{"formula": "cubic Laves phase SrPd2", "sg": "Fd-3m", "case": "Co substituting for Pd, 1 in 16", "xc": "GGA-PBEsol", "unit-cell parameter a [Å]": 7.749, "mean dopant–neighbour distance over the 6 closest atoms [Å]": 2.637, "lattice volume change on a per-atom basis [%]": -1.258}
{"formula": "BaCaF4", "sg": "R-3m", "xc": "GGA-PBEsol", "unit-cell parameter a [Å]": 4.130, "lattice parameter c [Å]": 19.96, "density [g cm⁻³]": 4.282, "avg. NN distance rNN [Å]": 2.407, "Ba–neighbour distance averaged over the 8 closest atoms [Å]": 2.613}
{"formula": "GeLuScTiO6", "sg": "R3", "xc": "DFT-LDA", "unit-cell parameter a [Å]": 5.237, "lattice parameter c [Å]": 15.01}
{"formula": "fluorite-type CoSi2", "case": "Pd on the Co site, on 1 of 8 sublattice sites", "xc": "GGA-PBEsol", "unit-cell parameter a [Å]": 5.372, "mean dopant–neighbour distance over the 8 closest atoms [Å]": 2.445, "lattice volume change on a per-atom basis [%]": 2.609}
{"formula": "Ni3RuPt2", "sg": "C2/m", "case": "Cu substituting for Ni (site 1 of 2), 5.56% Cu", "xc": "GGA-PBEsol", "unit-cell parameter a [Å]": 4.600, "b-axis lattice constant [Å]": 7.964, "lattice parameter c [Å]": 4.422, "mean dopant–neighbour distance over the 12 closest atoms [Å]": 2.628, "lattice volume change on a per-atom basis [%]": 0.136}
{"formula": "SiGe", "sg": "P63mc", "case": "Al substituting for Si (site 2 of 2), 1 in 16", "xc": "r²SCAN", "unit-cell parameter a [Å]": 3.922, "lattice parameter c [Å]": 12.92, "mean dopant–neighbour distance over the 4 closest atoms [Å]": 2.429, "lattice volume change on a per-atom basis [%]": 0.793}
{"formula": "AuGaAl", "sg": "P4mm", "xc": "GGA-PBEsol", "unit-cell parameter a [Å]": 3.049, "lattice parameter c [Å]": 5.779, "density [g cm⁻³]": 9.077, "avg. NN distance rNN [Å]": 2.548, "closest atom–atom distance [Å]": 2.496}
{"formula": "Cu2InGaO4", "sg": "C2/m", "xc": "r²SCAN", "unit-cell parameter a [Å]": 11.62, "b-axis lattice constant [Å]": 3.127, "lattice parameter c [Å]": 5.465}
{"formula": "cubic double perovskite Ba2FeMoO6", "case": "vanadium on the Mo site, on 1 of 4 sublattice sites", "xc": "GGA-PBE", "unit-cell parameter a [Å]": 8.107, "mean dopant–neighbour distance over the 6 closest atoms [Å]": 1.945, "lattice volume change on a per-atom basis [%]": -1.203}
{"formula": "Ti2W2AlC3", "sg": "P3m1", "case": "Ge on the Al site (next to 6 Al and 6 Ti), with 16.7% germanium", "xc": "r²SCAN", "unit-cell parameter a [Å]": 3.052, "lattice parameter c [Å]": 23.58, "mean dopant–neighbour distance over the 12 closest atoms [Å]": 2.934, "lattice volume change on a per-atom basis [%]": -0.293}
{"formula": "In3Al2N2As3", "sg": "Cm", "xc": "GGA-PBE", "unit-cell parameter a [Å]": 20.30, "b-axis lattice constant [Å]": 3.812, "lattice parameter c [Å]": 5.466, "density [g cm⁻³]": 5.299, "avg. NN distance rNN [Å]": 2.207, "cell angle beta (conventional cell) [°]": 105.3}
{"formula": "SiCO4", "sg": "P21", "xc": "GGA-PBEsol", "unit-cell parameter a [Å]": 4.478, "b-axis lattice constant [Å]": 4.268, "lattice parameter c [Å]": 6.211}
{"formula": "ZnSiO3", "sg": "R32", "xc": "GGA-PBE", "unit-cell parameter a [Å]": 4.970, "lattice parameter c [Å]": 12.90}
{"formula": "TiMoSeTe3", "sg": "P3m1", "case": "Br on the Se site, on 1 of 4 sublattice sites", "xc": "rev-vdW-DF2", "unit-cell parameter a [Å]": 3.569, "lattice parameter c [Å]": 13.66, "mean dopant–neighbour distance over the 3 closest atoms [Å]": 2.659, "lattice volume change on a per-atom basis [%]": 0.593}
{"formula": "TiMoSi2", "sg": "P21/m", "xc": "GGA-PBEsol", "unit-cell parameter a [Å]": 4.836, "b-axis lattice constant [Å]": 3.985, "lattice parameter c [Å]": 5.905, "density [g cm⁻³]": 5.838, "avg. NN distance rNN [Å]": 2.508, "cell angle beta (conventional cell) [°]": 91.36}
{"formula": "BaPbTi2O6", "sg": "P4mm", "xc": "GGA-PBE", "unit-cell parameter a [Å]": 3.887, "lattice parameter c [Å]": 4.726, "density [g cm⁻³]": 6.236, "avg. NN distance rNN [Å]": 2.024, "Pb–neighbour distance averaged over the 4 closest atoms [Å]": 2.466, "Ba–neighbour distance averaged over the 4 closest atoms [Å]": 2.768}
{"formula": "ordered Hf0.75Zr0.25N", "sg": "Pmmm", "case": "C on the N site (site 1 of 3), with 12.5% carbon", "xc": "r²SCAN", "unit-cell parameter a [Å]": 3.211, "b-axis lattice constant [Å]": 4.546, "lattice parameter c [Å]": 6.441, "mean dopant–neighbour distance over the 6 closest atoms [Å]": 2.251, "lattice volume change on a per-atom basis [%]": 1.069}
{"formula": "ordered CdS0.2Se0.8", "sg": "R3m", "xc": "GGA-PBE", "unit-cell parameter a [Å]": 4.346, "lattice parameter c [Å]": 53.27, "density [g cm⁻³]": 5.202, "avg. NN distance rNN [Å]": 2.648, "closest atom–atom distance [Å]": 2.572}
{"formula": "Hf2ZrW3N6", "sg": "P-6", "xc": "GGA-PBEsol", "unit-cell parameter a [Å]": 5.230, "lattice parameter c [Å]": 5.825}
{"formula": "monoclinic GaAlO3", "sg": "C2/m", "xc": "DFT-LDA", "unit-cell parameter a [Å]": 11.91, "b-axis lattice constant [Å]": 2.939, "lattice parameter c [Å]": 5.683, "density [g cm⁻³]": 4.982, "avg. NN distance rNN [Å]": 1.832, "cell angle beta (conventional cell) [°]": 104.2}
{"formula": "GeSi4", "sg": "Cm", "xc": "r²SCAN", "unit-cell parameter a [Å]": 12.85, "b-axis lattice constant [Å]": 3.876, "lattice parameter c [Å]": 9.491}
{"formula": "Ta2Mo2S5Te3", "sg": "Cm", "case": "P substituting for S (site 3 of 5), 1 in 10", "xc": "PBE+D3(BJ)", "unit-cell parameter a [Å]": 26.10, "b-axis lattice constant [Å]": 3.304, "lattice parameter c [Å]": 5.791, "mean dopant–neighbour distance over the 3 closest atoms [Å]": 2.451, "lattice volume change on a per-atom basis [%]": -0.964}
{"formula": "PbSnSTe", "sg": "R3m", "case": "As on the Te site, on 1 of 7 sublattice sites", "xc": "GGA-PBE", "unit-cell parameter a [Å]": 4.358, "lattice parameter c [Å]": 21.40, "mean dopant–neighbour distance over the 6 closest atoms [Å]": 2.995, "lattice volume change on a per-atom basis [%]": -3.884}
{"formula": "L11 PdPt", "sg": "R-3m", "xc": "DFT-LDA", "unit-cell parameter a [Å]": 2.733, "lattice parameter c [Å]": 13.44}
{"formula": "Mn3Ir", "sg": "P63/mmc", "xc": "DFT-LDA", "unit-cell parameter a [Å]": 5.070, "lattice parameter c [Å]": 3.961, "density [g cm⁻³]": 13.45, "avg. NN distance rNN [Å]": 2.412, "closest atom–atom distance [Å]": 2.377, "expt.": "Mn3Ir (L12 (AuCu3 type), Pm-3m): density = 11070 kg/m³, or 11.07 g/cm³"}
{"formula": "ordered Sn1.5GeSi0.5N4", "sg": "Imm2", "xc": "r²SCAN", "unit-cell parameter a [Å]": 6.047, "b-axis lattice constant [Å]": 6.109, "lattice parameter c [Å]": 8.567}
{"formula": "α-AlF3", "case": "Si on the Al site, on 1 of 8 sublattice sites", "xc": "r²SCAN", "unit-cell parameter a [Å]": 4.895, "mean dopant–neighbour distance over the 6 closest atoms [Å]": 1.881, "lattice volume change on a per-atom basis [%]": 1.569}
{"formula": "Al2S3", "sg": "Cc", "case": "I on the S site (site 3 of 3), on 1 of 18 sublattice sites", "xc": "GGA-PBE", "unit-cell parameter a [Å]": 11.57, "b-axis lattice constant [Å]": 6.643, "lattice parameter c [Å]": 7.051, "mean dopant–neighbour distance over the 2 closest atoms [Å]": 2.756, "lattice volume change on a per-atom basis [%]": 4.234}
{"formula": "orthorhombic PtGe", "xc": "GGA-PBE", "unit-cell parameter a [Å]": 5.820, "b-axis lattice constant [Å]": 3.752, "lattice parameter c [Å]": 6.177, "density [g cm⁻³]": 13.18, "avg. NN distance rNN [Å]": 2.509, "closest atom–atom distance [Å]": 2.509, "expt.": "a = 5.75, b = 3.72, c = 6.11 Å (powder, X-ray diffraction, on the paper's own axes)"}
{"formula": "ordered Mg0.5Zn0.5O", "sg": "Cm", "case": "Cu on the Zn site (site 2 of 3), on 1 of 9 sublattice sites", "xc": "GGA-PBEsol", "unit-cell parameter a [Å]": 11.69, "b-axis lattice constant [Å]": 3.265, "lattice parameter c [Å]": 7.662, "mean dopant–neighbour distance over the 4 closest atoms [Å]": 1.987, "lattice volume change on a per-atom basis [%]": -0.115}
{"formula": "ordered Cd0.5Hg0.5S0.5Se0.5", "sg": "P3m1", "case": "P on the Se site, on 1 of 9 sublattice sites", "xc": "GGA-PBEsol", "unit-cell parameter a [Å]": 4.213, "lattice parameter c [Å]": 6.926, "mean dopant–neighbour distance over the 4 closest atoms [Å]": 2.473, "lattice volume change on a per-atom basis [%]": -0.879}
{"formula": "MgSn3O4", "sg": "Amm2", "xc": "rVV10", "unit-cell parameter a [Å]": 3.918, "b-axis lattice constant [Å]": 7.692, "lattice parameter c [Å]": 9.811, "density [g cm⁻³]": 4.993, "avg. NN distance rNN [Å]": 2.129, "Sn–neighbour distance averaged over the 4 closest atoms [Å]": 2.252}